Simulation summary

Q: What does DFT (PBEsol) give for the (010) facet of BaSnS$_{2}$ (P2$_{1}$/c, #14) (thickness t = 18.1 Å)?
A: The computed smallest direct gap is 1.761 eV.
When bulk BaSnS2 (monoclinic, P21/c) is measured, the band gap is 2.4 eV.

Q: What does MACE-MPA-0 (machine-learned potential) give for HfTaNbC3 (I4mm)?
A: The elastic constant C44 is 185.7 GPa, the Poisson's ratio (Hill average) is 0.230, the longitudinal speed of sound in a polycrystal is 7.241 km/s, the transverse speed of sound in a polycrystal is 4.287 km/s and the elastic Debye temperature is 623.1 K.

Task: estimate the DFT (r2SCAN) result for As substituting for C (site 5 of 5) in Sn6C5Ge (P3m1) (1 in 15).
Answer: density of states within about 0.4 eV of the Fermi level 0.207 states/eV per atom

Q: What does DFT (PBEsol) give for a neutral Se$_{\mathrm{i}}$ center in Sn$_{3}$SeTe$_{2}$ (P$\bar{3}$m1, #164) (24-atom supercell, referenced to the pure elements)?
A: The formation energy is 1.8 eV.

Q: What does DFT (PBEsol) give for Al$_{2}$CS (R3m, #160)?
A: The volume is 16 Å³ per atom.

Task: estimate the DFT (r2SCAN) result for the (010) facet of MgAl$_{5}$ (C2/m, #12) (thickness t = 5.8 Å).
Answer: work function 4.1 eV

Task: estimate the DFT (PBE) result for BaPbHfZrO$_{6}$ (Pmmm, #47).
Answer: computed band gap 3.4 eV

Q: What does RPBE give for a Si$_{\mathrm{Sb}}$ center in In$_{2}$PSb (P3m1, #156) ((0001)-oriented, in-plane biaxial strain of +0.5%, 1 of 9 sites doped) (remark: doubtful: it includes the strain energy of another functional's geometry)?
A: The substitution energy is 0.4 eV.

Q: What does PET-OMAD-S (machine-learned potential) give for the (100) surface of Nb2CN (Imm2) (4.5 Å film)?
A: The surface energy is 3.0 J/m².

Q: What does DFT (PBE) give for the (11-20) surface of CdZnS2 (R3m) (5.9 Å film)?
A: The computed band gap is 2.0 eV.

Task: estimate the DFT (PBE) result for the (100) facet of SnGeSi (Imm2, #44) (8.2 Å slab, dangling bonds saturated with H).
Answer: ionization potential 4.5 eV

Task: estimate the DFT (r2SCAN) result for Ba$_{2}$ZrSnO$_{6}$ (Fm$\bar{3}$m, #225) (remark: doubtful).
Answer: hole mass (harmonic mean over directions) 1.229 m_e

Q: What does rev-vdW-DF2 give for a neutral Se$_{\mathrm{Te}}$ center (3-fold site) in ZrMoSe$_{2}$Te$_{2}$ (Pm, #6) (supercell of 24 atoms)?
A: The density of states within about 0.4 eV of the Fermi level is 0.504 states/eV per atom.

Task: estimate the HSE06@PBE result for the (11$\bar{2}$0) facet of MgCdSTe (P3m1, #156) (thickness t = 6.5 Å).
Answer: electron affinity 3.4 eV

Task: estimate the DFT (LDA) result for an Al$_{\mathrm{Hg}}$ center (next to 1 Se and 5 Te) in SnHgSeTe (Pm, #6) (biaxial ε$_{∥}$ = -1.6% on (100) ≡ {100}_tet, doping level 1/8).
Answer: density of states within about 0.4 eV of the Fermi level 0.333 states/eV per atom

Q: What does DFT (r2SCAN) give for a neutral C$_{\mathrm{i}}$ center in C$_{5}$Si (P3m1, #156) (54-atom supercell under +0.75% (0001) biaxial strain ({111} of the parent cubic lattice))?
A: The computed gap between filled and empty levels is 0.000 eV.

Q: What does DFT (PBE) give for a Pb$_{\mathrm{In}}$ center in In$_{2}$GaAlO$_{6}$ (P$\bar{6}$m2, #187) (1 out of 6)?
A: The substitution energy is 2.4 eV.

Task: estimate the DFT (PBEsol) result for a neutral Vac$_{\mathrm{La}}$ center in LaIrSi$_{3}$ (I4mm, #107) (25-atom supercell, referenced to the pure elements).
Answer: formation energy 4.8 eV

Q: What does DFT (PBE) give for the (010) facet of YSc$_{2}$N$_{3}$ (Immm, #71) (thickness t = 4.6 Å)?
A: The ionization potential is 3.1 eV.

Task: estimate the DFT (PBEsol) result for the (11$\bar{2}$0) facet of Mg$_{2}$Zn$_{3}$S$_{5}$ (R3m, #160) (thickness t = 7.7 Å).
Answer: electron affinity 3.4 eV

Task: estimate the DFT (PBEsol) result for a neutral Sc$_{\mathrm{In}}$ center in Sc$_{2}$InAlN$_{4}$ (R$\bar{3}$m, #166) (supercell of 32 atoms).
Answer: computed widest gap near the Fermi level 1.095 eV and computed gap between filled and empty levels 1.095 eV

Q: What does GFN1-xTB (tight binding) give for SnSi2Ge (P3m1)?
A: The energy of mixing from SnGe3 and SnSi3 in the P3m1 structure is -6.738 meV/atom.

Q: What does SCAN give for a sheet of WSSe (R3m, #160) (2-layer)?
A: The computed smallest direct gap is 1.307 eV.
Experimentally, WSSe (alloy, P63/mmc) has an optical gap of 1.77 eV (1 layer, micro-photoluminescence peak).

Q: What does DFT (PBE) give for Ge$_{5}$Si$_{9}$ (Cm, #8)?
A: The lattice constant a is 6.815 Å, the lattice constant b is 3.935 Å and the lattice constant c is 22.59 Å.